Q: What does r²SCAN+rVV10 give for InVO4 (I-4)?
A: The volume is 20.8 Å³/atom.
Experimentally, InVO4 (Cmcm) has a volume of 13.53 Å³/atom (diffraction).

Q: What does HSE06 give for Zn2SnGeN4 (Pmn21)?
A: The computed least direct gap is 1.94 eV.

Task: estimate the r²SCAN result for the (001) surface plane of Pb₃Ni₄Si (P2₁/m, #11) (spin-paired calculation).
Answer: surface energy 0.40 J/m2

Task: estimate the r²SCAN result for Mn (Im3̄m, #229).
Answer: volume 14.9 Å³/atom
In experiments on Mn (I-43m), the volume is 12.20 Å³/atom (diffraction).

Q: What does r²SCAN give for a helium interstitial in Zn₃Zr₃N (Fd3̄m, #227)?
A: The binding energy of one added He atom is -2.72 eV, the volume that one added He atom takes up is 3.0 Å³ and the change of the cell's net moment with one He atom added is 0.00 μB.

Q: What does r²SCAN+U+V (U and V by linear response) give for perovskite VTbO₃ (Pnma, #62) (element: V) (remark: 4f moments left out)?
A: The largest moment of an atom by r2SCAN+U+V is 1.55 μB.

Task: estimate the HSE06 (on a learned potential's structures, which DFT didn't relax again where its forces were small, with any size correction from that potential's own relaxations, and in HSE06's lattice) result for FeNbO4 (C2/m) (remark: here with no correction for the supercell's size).
Answer: migration barrier for O by vacancies along the easiest path, by HSE06 0.61 eV

Q: What does r²SCAN give for antiperovskite SnMn₃N (Pm3̄m, #221) (remark: the magnetic order is undecided)?
A: The largest atomic moment is 3.31 μB, the magnetisation is 0.61 T, the size of the spin polarisation at Fermi level is 19 % and the lead of parallel spins over the best other order is -194 meV per magnetic atom.
As measured, it has an ordered moment of 2.5 μB (powder, for Mn, 250 K, neutron diffraction) and a saturation moment per atom of 0.396 μB (perovskite, ferromagnetic, per Mn atom).

Task: estimate the r²SCAN result for the (100) surface plane of PtMo (Pmma, #51).
Answer: work function 5.10 eV

Task: estimate the the study of a defect in HSE06 (with r²SCAN's lattice and size correction) result for an iodine-on-oxygen substitution in rhombohedral SmOF (remark: 4f levels left out).
Answer: defect's donor level by HSE06, below the conduction-band bottom 1.09 eV, defect's acceptor level by HSE06, above the valence-band top 5.51 eV and defect's deepest level by HSE06, from the nearer band edge 1.09 eV

Task: estimate the PBEsol result for GaNb₄C₂ (P6₃/mmc, #194).
Answer: density 7.88 g/cm³, energy above competing phases 11 meV/atom and states at Fermi level 0.34 per eV per atom

Q: What does HSE06 give for Bi₃SbS₆ (P2₁/m, #11)?
A: The computed least direct gap is 1.63 eV.

Task: estimate the r²SCAN result for Nb₄InCu₈Y₃Sr₈O₃₂ (P1, #1).
Answer: density 5.95 g/cm³, energy above competing phases 29 meV/atom and cohesive energy 5.68 eV/atom

Q: What does r²SCAN give for the (111) surface plane of InPdY₂ (Fm3̄m, #225)?
A: The work function is 3.08 eV.

Task: estimate the linear response in r²SCAN result for Co₃Sc₂Ge₅ (Cmc2₁, #36).
Answer: electron-phonon coupling λ in r2SCAN 0.43

Q: What does a calculation of effective masses (r²SCAN on HSE06's structure, without spin-orbit coupling) give for Cd₂HgS₃ (Cc, #9)?
A: The holes' distance to the next band at their edge is 0.01 eV.

Task: estimate the the study of a defect (r²SCAN, against HSE06's band edges) result for interstitial Ni in clinoenstatite (MgSiO3) (P21/c).
Answer: defect's formation energy in mid-gap, under the growth that favours it 3.20 eV and interstitial's formation energy in mid-gap, from its element 3.20 eV

Q: What does r²SCAN+rVV10 give for BeCd₃S₄ (Pmn2₁, #31)?
A: The mean surface energy of the equilibrium shape is 0.65 J/m², the share of the equilibrium shape on its main form of face is 24 %, the flatness of the equilibrium shape is 1.02 and the formation energy of a 5 nm particle is -0.763 eV per atom.

Task: estimate the r²SCAN+rVV10 result for TiNiTe₂ (Cmce, #64).
Answer: bulk modulus 38 GPa

Q: What does r²SCAN give for Ni₆ScGe₄ (R3̄m, #166)?
A: The volume is 12.7 Å³/atom.

Task: estimate the r²SCAN+rVV10 result for hexagonal GaTe.
Answer: volume 30.4 Å³/atom
In the lab, GaTe (C2/m) shows a volume of 29.94 Å³/atom (diffraction).

Task: estimate the an optimally tuned hybrid with spin-orbit coupling result for Ge4Se9 (Pca21).
Answer: computed band gap 2.86 eV

Task: estimate the r²SCAN result for TiSr₃O₅ (Pmmn, #59).
Answer: magnetic moment 0.00 μB/atom

Q: What does r²SCAN+U give for iseite (Mo₃Mn₂O₈)?
A: The volume is 11.5 Å³/atom.
In the lab, it shows a volume of 11.50 Å³/atom (diffraction).